Computed values

We ran revPBE+D3(BJ) on the point defect Ag<sub>Zn</sub> in Sr<sub>2</sub>ZnN<sub>2</sub> (I4/mmm, #139) (site fraction 1/5) (remark: doubtful: it includes the strain energy of another functional's geometry) and found that its substitutional energy is 1.39 eV.
When ordered Cs<sub>0.5</sub>Rb<sub>0.5</sub>I (R-3m, #166) is calculated with MACE-MPA-0 (machine-learned potential) (remark: without LO-TO splitting), the maximum zone-center phonon frequency (no LO-TO splitting) is 71 1/cm.
When the point defect Va<sub>Cr</sub><sup>0</sup> in B20 CrSi (supercell size: 32 atoms, chemical potential limit: Cr-rich) is calculated with PW91 (remark: doubtful: it includes the strain energy of another functional's geometry), the formation enthalpy is 1.35 eV.
We ran DFT (r2SCAN) on a neutral Sn interstitial in SnGe5N8 (Pm) (28-atom cell, from the pure elements) and found that its formation enthalpy is 3.51 eV.
When baddeleyite-type HfO<sub>2</sub> is calculated with DFT (r2SCAN), the V/N is 11.5 Å³ per atom. As measured, it has a volume of 11.53 Å³/atom (diffraction).
When TiNb<sub>2</sub>Al<sub>9</sub> (C2/m, #12) is calculated with DFT-LDA, the V/N is 15.3 Å³ per atom.
When the point defect N<sub>O</sub> (next to 2 Ge and 1 Ti) in TiGeO<sub>4</sub> (Cmmm, #65) (25% N doping) is calculated with DFT (r2SCAN), the theoretical widest gap in the density of states around E<sub>F</sub> is 1.188 eV and the theoretical HOMO-LUMO gap is 1.188 eV.
When a (11-20) film of BaSn5 (about 8 Å thick, with Pb for the outermost Sn) is calculated with DFT-LDA, the theoretical band gap is 0.00 eV.